| Formula | Space group | System | Functional | Bulk modulus [GPa] | measured |
|---|---|---|---|---|---|
| TbFeH₃ | Pm3̄m, #221 | no spin | DFT (PBE) | 130 | - |
| cesium fluoride | F4̄3m, #216 | - | DFT (r2SCAN) | 17 | CsF (NaCl structure, Fm-3m): bulk modulus = 23.5 GPa (298 K, adiabatic) |
| LiRhZnSb | F4̄3m, #216 | - | DFT (r2SCAN) | 111 | - |
| V₆PtSi | Pm3̄, #200 | - | DFT (r2SCAN) | 222 | - |
| DyPt₂Ga | Pnma, #62 | - | DFT (PBE) | 129 | - |
| LaEuNi2O6 | Pmc21 | - | DFT (PBE) | 169 | - |
| A-site-ordered perovskite calcium copper titanate | - | - | DFT (r2SCAN) | 228 | bulk modulus = 212 GPa (powder, energy-dispersive X-ray diffraction to 46 GPa at room temperature) |
| Ta2ReIr5B | P4/nmm | - | DFT (r2SCAN) | 338 | - |
| CrSiP2N6 | Cm | - | DFT (r2SCAN) | 261 | - |
| tantalum pentafluoride | I4/mmm, #139 | - | r2SCAN+rVV10 | 28 | - |
| YRe₂Os₂B₄ | P4̄, #81 | - | DFT (PBE) | 258 | - |
| lithium aluminum oxide | P2/m, #10 | - | DFT (r2SCAN) | 175 | - |
| gadolinium cuprate | I4/mmm, #139 | - | DFT (r2SCAN) | 157 | - |
| Tm₂Ag₅In | R3̄m, #166 | - | DFT (PBE) | 80 | - |
| Ti₃ZnGa₄Al₂ | Cmmm, #65 | - | DFT (r2SCAN) | 117 | - |
| SrCa(CO₃)₂ | P1̄, #2 | - | DFT (r2SCAN) | 65 | - |